crystal; symmetry; system; functional; remark; calculated VBM–CBM gap [eV]; experiment
K3B6O10Br; R3m, No. 160; with r2SCAN cell and atomic positions; G₀W₀@PBE; -; 8.3; -
Tl4PbTe3; I4/mcm, No. 140; r2SCAN+rVV10 optimized structure; G₀W₀@r2SCAN; -; 0.6; band gap 0.19 eV (tetragonal, single crystal, ellipsometry / UV-vis diffuse reflectance)
NaAsS2; P21/c; on the r2SCAN structure; HISS; -; 2.2; band gap 2.23 eV
cubic Dy2O3; -; with r2SCAN cell and atomic positions; LC-ωPBE; 4f levels left out; 10.8; band gap 4.8 eV
HgF2; Fm-3m; -; vdW-DF2; -; 0.8; -
argyrodite-type Ag7AsS6; -; -; r2SCAN meta-GGA; -; 0.8; -
Tl2Hg3S4; C2/c, No. 15; -; DFT (PBEsol); -; 1.4; optical gap 2.05 eV (at an unstated temperature)
cubic Y2O3; Ia-3, No. 206; with r2SCAN cell and atomic positions; LC-ωPBE; -; 11.0; band gap 5.5 eV
Fe2B2O5; P-1, No. 2; -; DFT (PBEsol); -; 0.2; band gap 3.6 eV (absorption edge from diffuse reflectance)
chalcopyrite CuInS2; I-42d, No. 122; with r2SCAN cell and atomic positions; CAM-B3LYP; -; 3.8; band gap 1.53 eV (chalcopyrite, 300 K)
rock-salt CaSe; Fm-3m, No. 225; r2SCAN+rVV10 optimized structure; G₀W₀@PBE; -; 3.8; band gap 3.85 eV (NaCl structure, 2 K, indirect, X-Gamma)
T′-phase Nd2CuO4; -; -; r2SCAN+D4; 4f levels left out; 0.3; -
Bi2WO6; Pca21, No. 29; with r2SCAN cell and atomic positions; HSE06 hybrid DFT; -; 3.4; -
matlockite-type SrClF; -; -; RPBE; -; 5.9; -
LBO (LiB3O5); -; with r2SCAN cell and atomic positions; HSE06 hybrid DFT; -; 8.3; optical gap 8.0 eV (single crystal, absorption edge at 155 nm)
corundum-type Mg4Ta2O9; -; -; HSE06, corrected for spin-orbit coupling; -; 6.0; -
rhombohedral Sb2Te3; -; r2SCAN+rVV10 optimized structure; B3LYP; it relaxed far from the starting structure; 0.8; band gap 0.3 eV (rhombohedral)
Ag2In2GeSe6; Cc, No. 9; r2SCAN+rVV10 optimized structure; PBE0; -; 2.0; optical gap 1.59 eV (single crystal, 200 K)
Cs2AgVS4; Fddd, No. 70; r2SCAN+rVV10 optimized structure; G₀W₀@HSE06; -; 3.0; -
BaZnOS; Cmcm; -; r2SCAN+rVV10; -; 2.6; band gap 3.9 eV (powder, diffuse reflectance)
Sn2P2Se6; P21/c, No. 14; r2SCAN+rVV10 optimized structure; evGW0; -; 2.1; band gap 1.73 eV (single crystal)
InF3; R-3c, No. 167; with r2SCAN cell and atomic positions; evGW0; -; 9.1; band gap 8.2 eV
skutterudite RhSb3; -; -; HSE06 hybrid DFT; -; 0.2; -
Na2Zn3(SeO3)4; C2/c, No. 15; -; PBE0; -; 6.1; -
Cu2ZnSiS4; Pmn21; -; MS2; -; 1.7; band gap 3.25 eV (orthorhombic, wurtzite-derived)
CuSCN; Pbca; on the r2SCAN structure; CAM-B3LYP; -; 6.6; CuSCN (beta, hexagonal (rhombohedral), R3m): band gap 3.6 eV (powder, UV-visible absorption)
tetragonal scheelite BiVO4; I41/a, No. 88; -; r2SCAN meta-GGA; -; 2.4; -
CeRu4Sb12; Im-3, No. 204; -; r2SCAN+rVV10, corrected for spin-orbit coupling; -; 0.0; optical gap 0.05 eV (filled skutterudite, optical)
antifluorite Mg2Pb; -; -; rev-vdW-DF2; -; 0.0; -
CsSmCdSe3; Cmcm, No. 63; r2SCAN+rVV10 optimized structure; HISS; 4f levels left out; 3.4; band gap 2.47 eV (single crystal, (010) face)
paraelectric SbSI; Pnma; -; SCAN; -; 1.8; band gap 1.9 eV (powder, room-temperature diffuse reflectance)
Cs2In2(Te4O10)(TeO3)2; P-1; on the r2SCAN structure; mBJ; -; 4.0; -